{"formula": "RbInS2", "sg": "C2/c", "xc": "optB86b-vdW", "calculated least direct gap [eV]": 2.13}
{"formula": "tetragonal AgInTe₂", "sg": "I4̄2d", "case": "at the r2SCAN+rVV10 geometry", "xc": "B3LYP", "calculated least direct gap [eV]": 1.18, "experimental value": "smallest direct gap 1.12 eV (300 K, absorption)"}
{"formula": "CdI2-type CoI₂", "xc": "PBE0", "calculated least direct gap [eV]": 3.52}
{"formula": "cubic O₈Te₃Zr", "sg": "Ia3̄", "xc": "B3LYP", "calculated least direct gap [eV]": 5.45}
{"formula": "orthorhombic PS₄Tl₃", "sg": "Pnma", "xc": "B3LYP", "remark": "it relaxed far from the starting structure", "calculated least direct gap [eV]": 3.72, "experimental value": "band gap 2.2 eV (from P K emission and absorption edges, error 0.3 eV, X-ray emission and absorption)"}
{"formula": "cubic DyNiSb", "sg": "F4̄3m", "xc": "PBE0", "remark": "4f levels left out", "calculated least direct gap [eV]": 2.10}
{"formula": "rhombohedral B₆BrK₃O₁₀", "sg": "R3m", "xc": "HSE06+D3", "calculated least direct gap [eV]": 6.74}
{"formula": "β-Ge₃N₄", "sg": "P6₃/m", "xc": "HSE06+D3", "calculated least direct gap [eV]": 3.93}
{"formula": "tetragonal BiOBr", "sg": "P4/nmm", "case": "on the r2SCAN+rVV10 structure", "xc": "HSE06 with spin-orbit coupling", "calculated least direct gap [eV]": 2.88, "experimental value": "smallest direct gap 3.0 eV (293 K, optical absorption)"}
{"formula": "orthorhombic O₃PrSc", "sg": "Pnma", "case": "based on the r2SCAN crystal structure", "xc": "B3LYP", "remark": "4f levels left out", "calculated least direct gap [eV]": 6.36, "experimental value": "band gap 4.74 eV"}
{"formula": "monoclinic I₅LaO₁₆V", "sg": "P2₁/c", "xc": "revPBE", "calculated least direct gap [eV]": 1.19}
{"formula": "Rb4Ge(P2Se6)2", "sg": "Pca21", "xc": "PBE", "calculated least direct gap [eV]": 1.47}
{"formula": "monoclinic Bi₂Cl₈Hg₃S₂", "sg": "C2/m", "xc": "HSE06", "calculated least direct gap [eV]": 3.92, "experimental value": "band gap 3.26 eV (optical measurement)"}
{"formula": "Be4Si2O7(OH)2", "sg": "Cmc21", "xc": "r²SCAN+D4", "calculated least direct gap [eV]": 6.92}
{"formula": "Cs2HgSn3S8", "sg": "P212121", "xc": "B3LYP", "remark": "it relaxed far from the starting structure", "calculated least direct gap [eV]": 3.10, "experimental value": "band gap 2.72 eV (orthorhombic)"}
{"formula": "monoclinic Ag₂GeIn₂Se₆", "sg": "Cc", "case": "at the r2SCAN+rVV10 geometry", "xc": "r²SCAN0", "calculated least direct gap [eV]": 2.25, "experimental value": "optical gap 1.55 eV (single crystal, 300 K, at fixed absorption level 300 cm-1, optical transmission)"}
{"formula": "monoclinic GeIn₂Li₂Se₆", "sg": "Cc", "case": "at the r2SCAN+rVV10 geometry", "xc": "LC-ωPBE", "calculated least direct gap [eV]": 6.75, "experimental value": "band gap 2.3 eV (powder)"}
{"formula": "La10OSe14", "sg": "I41/acd", "case": "on the r2SCAN+rVV10 structure", "xc": "HSE06", "calculated least direct gap [eV]": 2.32}
{"formula": "triclinic B₄K₂O₇", "sg": "P1̄", "xc": "BLYP", "calculated least direct gap [eV]": 4.76}
{"formula": "scheelite GeHfO₄", "xc": "r²SCANh", "calculated least direct gap [eV]": 6.18}
{"formula": "Be3Mn4Si3O12S", "sg": "P-43n", "xc": "LDA", "calculated least direct gap [eV]": 2.08}
{"formula": "In2BP3O12", "sg": "P63/m", "case": "on the r2SCAN structure", "xc": "r²SCAN0", "calculated least direct gap [eV]": 7.24}
{"formula": "half-Heusler LiPZn", "case": "based on the r2SCAN crystal structure", "xc": "mTASK", "calculated least direct gap [eV]": 3.11}
{"formula": "orthorhombic Ca₂Ge", "case": "based on the r2SCAN crystal structure", "xc": "QSGW with the vertex", "calculated least direct gap [eV]": 0.94}
{"formula": "wurtzite OZn", "sg": "P6₃mc", "case": "based on the r2SCAN crystal structure", "xc": "DD-RSH-CAM with spin-orbit coupling", "calculated least direct gap [eV]": 3.92, "experimental value": "band gap 3.2 eV (300 K)"}
{"formula": "γ-Ni₂O₄Si", "xc": "LAK", "calculated least direct gap [eV]": 3.02}
{"formula": "rock-salt HK", "xc": "SCAN", "calculated least direct gap [eV]": 3.86}
{"formula": "natrotantite (Na₂O₁₁Ta₄)", "xc": "HSE06+D3", "calculated least direct gap [eV]": 5.26, "experimental value": "smallest direct gap 4.5 eV (powder, UV-vis diffuse reflectance)"}
{"formula": "orthorhombic BaBr₂", "sg": "Pnma", "xc": "r²SCAN", "calculated least direct gap [eV]": 4.81}
{"formula": "trigonal Mn₄Nb₂O₉", "sg": "P3̄c1", "xc": "HSE06", "calculated least direct gap [eV]": 3.64}
{"formula": "Al₂Be₃O₁₈Si₆ beryl", "xc": "r²SCANh", "calculated least direct gap [eV]": 7.14, "experimental value": "band gap 8.9 eV (single crystal, 300 K, estimate from VUV reflection and luminescence excitation spectra)"}
{"formula": "cubic Ga₅Gd₃O₁₂", "sg": "Ia3̄d", "xc": "HSE06+D3", "calculated least direct gap [eV]": 5.32, "experimental value": "band gap 5.7 eV (garnet, 298 K)"}